Calculated properties

DFT-r2SCAN run on MgZrS2 (No. 194) finished: net moment = 0.00 μB per atom
r²SCAN+rVV10 run on SiB6CP6 (0001) surface (No. 160) (remark: may be polar) finished: surface energy = 2.74 J/m²
DFT-r2SCAN run on HfZrTlB2 (No. 164) finished: net moment = 0.00 μB per atom
DFT-r2SCAN run on Pd3Pt3BeTe2 (No. 189) finished: net moment = 0.00 μB per atom
DFT-HSE06 run on KSiH3S (No. 14) finished: energy of formation = -0.51 eV per atom
DFT-r2SCAN run on Ni30OsSi9 (I4/m) finished: energy of formation = -0.36 eV per atom
DFT-r2SCAN run on TlNbO3 (011) surface (No. 38) finished: surface energy = 0.42 J/m²
DFT-r2SCAN run on Hf2MoC3 (10-1) surface (No. 12) finished: work function = 3.53 eV
r²SCAN+rVV10 run on AlPoI (No. 62) finished: shear modulus = 9 GPa, Young's modulus = 23 GPa
DFT-r2SCAN run on GdAl23GeSi5O48 (P1), (001) surface finished: surface energy = 1.19 J/m²
r²SCAN+U run on zircon-type ScVO4 (No. 141) finished: bulk modulus = 165 GPa [expt.: bulk modulus 178 GPa (zircon, 300 K, high-pressure powder XRD)]
DFT-r2SCAN run on Hg2CdZnS4 (No. 8) finished: bulk modulus = 63 GPa
DFT-r2SCAN run on Hf2TiCo2Hg2 (No. 139) finished: shear modulus = 41 GPa, Young's modulus = 109 GPa
r²SCAN+rVV10 run on Sc2Pt2SnTe (110) surface (No. 115) finished: surface energy = 1.55 J/m²
DFT-r2SCAN run on 6H-GaAs (10-10) surface (No. 186) finished: surface energy = 0.79 J/m² [expt.: GaAs (zinc-blende, F-43m): surface energy 0.86 J/m² ((110) face)]
DFT-r2SCAN run on Al2GeO4F2 (No. 136) finished: density = 4.56 g/cm³, energy above competing phases = 177 meV/atom, cohesive energy = 5.55 eV/atom
DFT-r2SCAN run on DyPaO4 (100) surface (No. 123) finished: surface energy = 1.17 J/m²
DFT-r2SCAN run on orthorhombic Gd2Si2O7 (No. 62) finished: elongation of the equilibrium shape = 1.26, flatness of the equilibrium shape = 1, share of the equilibrium shape on its main form of face = 49 %, mean surface energy of the equilibrium shape = 1.13 J/m², formation energy of a 5 nm particle = -3.318 eV per atom, sphericity of the equilibrium shape = 0.90
DFT-r2SCAN run on Nb2N3 (111) surface (No. 206) finished: work function = 4.12 eV
DFT-r2SCAN run on CuCdBeGaTe4 (No. 82) finished: volume = 27.8 Å³ per atom
DFT-r2SCAN run on Ge9N10 (No. 176) finished: bulk modulus = 95 GPa
r²SCAN+rVV10 run on CsNdS2 (No. 166) finished: shear modulus = 26 GPa, Young's modulus = 65 GPa
r²SCAN+rVV10 run on Li3Ba3Sm2ScO9 (No. 62) finished: energy of formation = -3.04 eV per atom
r²SCAN+rVV10 run on LiMgGeO2(BO3) (No. 55) finished: shear modulus = 87 GPa, Young's modulus = 221 GPa
r²SCAN+rVV10 run on Ba4Bi5As2 (P2/m), (100) surface finished: surface energy = 0.48 J/m²
DFT-HSE06 run on PbBi6O4(PO4)4 (No. 2) finished: volume = 14.0 Å³ per atom [expt.: volume 13.73 Å³/atom (diffraction)]
DFT-r2SCAN run on CsGeOF (120) surface (No. 33) finished: surface energy = 0.21 J/m²
DFT-r2SCAN run on Nb2AsSe2 (0001) surface (No. 194) finished: work function = 5.69 eV
DFT-HSE06 run on Mg2HgCdS4 (No. 121) finished: calculated band gap = 2.59 eV
DFT-r2SCAN run on Cr5B6 (No. 65) finished: energy of formation = -0.39 eV per atom
DFT-r2SCAN run on La3GaOS5 (No. 62) finished: bulk modulus = 76 GPa
DFT-HSE06 run on Li10Ba5Ge4SiO20 (No. 82) finished: calculated band gap = 5.73 eV